DFT results

Compound; Space group; Case; Theory; Remark; Result; measured
PdAgNiSn₂ intermetallic; P3m1, No. 156; -; SevenNet-0 (machine-learned potential); -; "elastic stiffness c11 106.8 GPa; elastic stiffness c12 108.7 GPa; elastic stiffness c13 81.77 GPa; elastic stiffness c33 144.8 GPa; elastic stiffness c44 5.88 GPa"; -
Ag₂CaBaAsP; C2/m, No. 12; -; optB86b-vdW; doubtful: it includes the strain energy of another functional's geometry; energy relative to the composition-weighted average of BaCaAg₂As₂ and BaCaAg₂P₂ in their P3̄m1 forms 1.925 meV per atom; -
sodium calcium lanthanum bromide NaCaLaBr₆; P3, No. 143; -0.75% biaxial strain in the (11-20) plane; HSE06; -; calculated lowest direct bandgap 4.992 eV; -
rubidium chloride RbCl₂; I4/mmm, No. 139; -; RS-DDH+SOC; -; calculated band gap 4.77 eV; -
L21 InCu₂Sc; -; -2% biaxial strain in the (001) plane; HSE06; -; wavenumber of the lowest-lying optical phonon at the Brillouin zone centre (negative if imaginary) 121.4 cm-1; -
AlPSiS; P3m1, No. 156; -; LDA; without LO-TO splitting; highest optical phonon frequency at Γ 527 cm-1; -
magnesium tin chloride MgSnCl₆; R3̄, No. 148; -; PBEsol; -; "ρ_calc 3.160 g/cm³; mean nearest-neighbor separation 2.466 Å; unit cell dimension a 6.194 Å; unit-cell parameter c 16.88 Å; ⟨dNN⟩ (Sn site, 6-fold coordination) 2.459 Å"; -
Ta10NiPt; C2/m; -; HSE06; -; near-Fermi-level density of states (DOS, window half-width ≈ 0.4 eV) 0.698 states/eV per atom; -
Mg₄Se₃Te; Cm, No. 8; +1% uniaxial strain along [010], other dimensions held; r2SCAN; without LO-TO splitting; highest optical phonon frequency at Γ 305 cm-1; -
barium palladium aluminum silicide BaPdAlSi₂; I4mm, No. 107; -; PET-OMAD-S (machine-learned potential); -; bulk modulus K 76 GPa; -
Zr2MoAu; P4/mmm; -; PBEsol; -; "near-Fermi-level density of states (DOS, window half-width ≈ 0.2 eV) 0.788 states/eV per atom; avg. Fermi velocity vF 3.974 10⁵ m/s; Hill-averaged shear modulus GH 40.20 GPa; Young's modulus (Voigt–Reuss–Hill average) 111.0 GPa; elastic stiffness c11 231.6 GPa; elastic stiffness c12 131.4 GPa"; -
radium strontium bromide RaSrBr₄; R3̄m, No. 166; +1% biaxial strain in the (0001) plane; r2SCAN; -; V/N 37.8 Å3/atom; -
Cu₂Y₂Mg₂AsP₃; Cm, No. 8; -; r2SCAN; -; V/N 19.3 Å3/atom; -
LaY₂Sn intermetallic; P4/mmm, No. 123; -; HSE06; doubtful: it includes the strain energy of another functional's geometry; E_f -0.36 eV per atom; -
magnesium mercury zinc sulfide MgHgZnS₃; Imm2, No. 44; -; PBEsol; doubtful; total (electronic + ionic) dielectric constant 11.5; -
Li₂CdIn intermetallic; F4̄3m, No. 216; -; PBEsol; -; intrinsic resistivity at 300 K 7.9 uOhm cm; -
Al₅AsSb₄; R3m, No. 160; at 0.5 GPa; PBEsol; -; "wavenumber of the lowest-lying optical phonon at the Brillouin zone centre (negative if imaginary) 37.02 cm-1; average lattice thermal conductivity at 300 K 25.71 W/m-K; κL (⊥ c, 300 K) 27.92 W/m-K; lattice thermal conductivity (κxx + κyy + κzz)/3 at 300 K with one isotope per element 26.09 W/m-K"; -
Sn₂Ir₃Ti₃Li₃Si; Imm2, No. 44; -; AM05; -; E_f -0.74 eV per atom; -
Fe2AlSi; Fm-3m; -; HSE06; -; calculated band gap 0.00 eV; -
cherepanovite (rhodium monoarsenide); -; -; vdW-DF3-opt2; -; V/N 15.8 Å3/atom; volume 15.09 Å³/atom (diffraction)
K₄H₂ClBr; P2/m, No. 10; at 6 GPa; mBEEF; -; V/N 23.2 Å3/atom; -
ZrGeO₄ (zirconium germanate); Cmmm, No. 65; at 2 GPa; HSE06; -; "unit cell dimension a 6.485 Å; lattice parameter b 6.641 Å; unit-cell parameter c 3.053 Å; ρ_calc 5.755 g/cm³; mean nearest-neighbor separation 1.927 Å; shortest Ge nearest-neighbour distance 1.869 Å"; -
CsRbLi2I4; Imm2; -; DSH; -; calculated lowest direct bandgap 6.293 eV; -
barium magnesium selenide Ba₄MgSe₅; R3̄m, No. 166; -; HSE06; -; V/N 32.9 Å3/atom; -
Cd2Zn3Se3Te2; R3m; -; HISS+SOC; -; "calculated lowest direct bandgap 0.941 eV; hole conductivity effective mass (directional harmonic mean) 0.286 m0"; -
barium bismuth aluminum oxide BaBi₂Al₂O₇; R32, No. 155; -; r2SCAN; -; E_f -2.43 eV per atom; -
Na6H4IBr; C2/m; -; PBEsol; -; E_f -0.57 eV per atom; -
AgAl intermetallic; Pnma, No. 62; -; PET-OMat-S (machine-learned potential); -; wavenumber of the lowest-lying optical phonon at the Brillouin zone centre (negative if imaginary) 30.49 cm-1; -
WVS₂Te₂; P3m1, No. 156; -; r2SCAN+rVV10; -; "ρ_calc 7.079 g/cm³; mean nearest-neighbor separation 2.498 Å; unit cell dimension a 3.371 Å; unit-cell parameter c 13.21 Å; ⟨dNN⟩ (V site, 3-fold coordination) 2.354 Å"; -
bismuth oxide Bi₄O₇; P1̄, No. 2; +1.5% biaxial strain in the (100) plane; PBEsol; -; wavenumber of the lowest-lying optical phonon at the Brillouin zone centre (negative if imaginary) 45.25 cm-1; -
MoFeIr₂ intermetallic; I4̄m2, No. 119; -; WC; -; calculated band gap 0.00 eV; -
VNb2Rh3; P4/mmm; -; PBEsol; -; "elastic stiffness c33 395.6 GPa; elastic stiffness c44 120.7 GPa; Hill-averaged Poisson ratio 0.334; polycrystalline longitudinal elastic wave velocity vl 5.987 km s⁻¹; transverse wave speed cT in a polycrystalline solid 2.988 km s⁻¹; Debye temperature (elastic) 408.4 K"; -